First-principles data

monoclinic AgCd<sub>2</sub>FeO<sub>4</sub> (P2/m) by MACE-MPA-0 (machine-learned potential) (remark: without LO-TO splitting) -> top zone-centre optical mode 467 cm⁻¹
CuAlI<sub>4</sub>, 2D sheet by PBE (remark: without LO-TO splitting) -> top zone-centre optical mode 290 cm⁻¹
trigonal In<sub>3</sub>GaSe<sub>3</sub>S (P3m1) by MACE-MPA-0+D3(BJ) (machine-learned potential) (remark: without LO-TO splitting) -> top zone-centre optical mode 281 cm⁻¹
monoclinic SbTaBr<sub>8</sub> (P2/m) by optB88-vdW (remark: without LO-TO splitting) -> top zone-centre optical mode 243 cm⁻¹
rhombohedral LaGaIn<sub>2</sub>O<sub>6</sub> (R3) by MACE-MPA-0+D3(BJ) (machine-learned potential) (remark: without LO-TO splitting) -> top zone-centre optical mode 609 cm⁻¹
wurtzite CdSe by PBE (remark: without LO-TO splitting) -> top zone-centre optical mode 174 cm⁻¹
LaLuNb2O8 (C2) by SevenNet-l3i5 (machine-learned potential) (remark: without LO-TO splitting) -> top zone-centre optical mode 774 cm⁻¹
orthorhombic Pb<sub>2</sub>GaNbO<sub>6</sub> (Amm2) by MACE-MPA-0 (machine-learned potential) (remark: without LO-TO splitting) -> top zone-centre optical mode 658 cm⁻¹
epsilon-InSe (P-6m2), -0.8% biaxial strain in the (0001) plane by PBE+D3(BJ) (remark: without LO-TO splitting) -> top zone-centre optical mode 226 cm⁻¹ [experimental value: unstrained InSe (P-6m2): highest zone-centre phonon = 226 cm⁻¹ (Raman scattering)]
rhombohedral PtCu<sub>2</sub>Al<sub>2</sub> (R3m) by EAM (force field) (remark: doubtful: it relaxed to a cell whose proportions differ from the given one's by over 8%; without LO-TO splitting) -> top zone-centre optical mode 283 cm⁻¹
rhombohedral In<sub>2</sub>O<sub>3</sub> (R-3c), using the Ti<sub>2</sub>O<sub>3</sub> cell parameters by PET-OMAD-S (machine-learned potential) (remark: without LO-TO splitting) -> top zone-centre optical mode 842 cm⁻¹ [experimental value: unstrained In2O3 (cubic bixbyite, Ia-3): highest zone-centre phonon = 636.2 cm⁻¹ (single crystal, 10 K, Raman spectroscopy)]
cubic Ba<sub>2</sub>YNbO<sub>6</sub> (Fm-3m), (111)-plane biaxial strain: +0.5% by r2SCAN (remark: without LO-TO splitting) -> top zone-centre optical mode 801 cm⁻¹ [experimental value: unstrained Ba2YNbO6 (Fm-3m): highest zone-centre phonon = 806 cm⁻¹ (powder, Raman)]
tetragonal Cu<sub>4</sub>BN<sub>2</sub>Cl (P4/mmm) by PET-OMAD-S (machine-learned potential) (remark: without LO-TO splitting) -> top zone-centre optical mode 1410 cm⁻¹
monoclinic LiPSe<sub>2</sub> (C2/m) by r2SCAN+D3(BJ) (remark: without LO-TO splitting) -> top zone-centre optical mode 404 cm⁻¹
HfSiC2 (P-4m2) by PBE (remark: without LO-TO splitting) -> top zone-centre optical mode 735 cm⁻¹
rhombohedral Sc<sub>6</sub>AlN<sub>7</sub> (R-3m) by PET-OMAD-S+D3(BJ) (machine-learned potential) (remark: without LO-TO splitting) -> top zone-centre optical mode 692 cm⁻¹
In3Ga3B2N8 (P3m1) by MACE-MPA-0 (machine-learned potential) (remark: without LO-TO splitting) -> top zone-centre optical mode 1045 cm⁻¹
rhombohedral RbBrF<sub>6</sub> (R-3), using the CsBrF<sub>6</sub> cell parameters by vdW-DF-C09 (remark: without LO-TO splitting) -> top zone-centre optical mode 518 cm⁻¹ [experimental value: unstrained RbBrF6 (R-3): highest zone-centre phonon = 564 cm⁻¹ (powder, Raman spectroscopy at room temperature)]
Pb2SeTe (P4mm), -0.5% uniaxial strain along [001] by r2SCAN (remark: without LO-TO splitting) -> top zone-centre optical mode 104 cm⁻¹
monoclinic FeNi<sub>3</sub>B<sub>4</sub> (Cm) by SevenNet-0 (machine-learned potential) (remark: without LO-TO splitting) -> top zone-centre optical mode 627 cm⁻¹
ScZnInO4 (R3m) by MACE-MPA-0+D3(BJ) (machine-learned potential) (remark: without LO-TO splitting) -> top zone-centre optical mode 585 cm⁻¹
Ga2TeSe (P3m1), +1.6% biaxial strain in the (0001) plane by MACE-MPA-0+D3(BJ) (machine-learned potential) (remark: without LO-TO splitting) -> top zone-centre optical mode 264 cm⁻¹
monoclinic TaNbO<sub>4</sub> (P2<sub>1</sub>/c) by SevenNet-l3i5 (machine-learned potential) (remark: without LO-TO splitting) -> top zone-centre optical mode 644 cm⁻¹
rhombohedral GaAl<sub>4</sub>As<sub>5</sub> (R3m), using the GaAl<sub>4</sub>P<sub>5</sub> cell parameters by PBEsol (remark: without LO-TO splitting) -> top zone-centre optical mode 428 cm⁻¹